First-principles data

Within r2SCAN+D3(BJ), a (100)-oriented surface of Rb3O4F (space group I4/mmm) (4.0 Å film) is found to have an E_vac − EF of 3.70 eV. In the lab, Ni (Fm-3m) shows a work function of 5.1 eV (measured in UHV). Within DFT-LDA, a (11-20)-oriented surface of hexagonal close-packed nickel (4.9 Å film) is found to have an E_vac − EF of 4.87 eV. The (110) surface of AgCuIn2Bi2 (space group F222) (9.7 Å film) was studied in HSE06 hybrid DFT, where its E_vac − EF equals 4.15 eV. A (010)-oriented surface of Ca3Sc2HfAs6 (space group C2/m) (17.7 Å film) was studied in DFT-LDA (remark: doubtful), where its E_vac − EF equals 4.09 eV. Measurements on IrSi (Pnma) find a work function of 5.08 eV (photoemission in UHV). Within HSE06 hybrid DFT, a (010)-oriented surface of MnP-type iridium monosilicide (space group Pnma) (6.5 Å film) is found to have an E_vac − EF of 4.87 eV. Within r2SCAN+SOC, the (100) surface of YTi2Rh2 (space group I4/mmm) (4.2 Å film) is found to have an E_vac − EF of 3.85 eV. Within DFT-LDA, a (100)-oriented surface of CaPdBN (space group P4/nmm) (16.8 Å film) is found to have an E_vac − EF of 3.59 eV. Neutral V_S (next to 3 Mn) in a sheet of TiMn2S6 (27-atom cell) was studied in r2SCAN meta-GGA (remark: doubtful), where its E_vac − EF equals 5.87 eV. A (001)-oriented surface of Pd6Au3In2Sb (space group Immm) (19.3 Å film) was studied in EV93, where its E_vac − EF equals 4.09 eV. Within r2SCAN+rVV10, a (11-20)-oriented surface of MoRhCo2 (space group P3m1) (4.0 Å film) is found to have an E_vac − EF of 4.37 eV. A (110)-oriented surface of Mg2NiCu (space group Fm-3m) (6.5 Å film) was studied in GGA-PBEsol, where its E_vac − EF equals 4.09 eV. A (110)-oriented surface of ZrTa2Nb3 (space group P4/mmm) (9.3 Å film) was studied in r2SCAN meta-GGA, where its E_vac − EF equals 4.51 eV.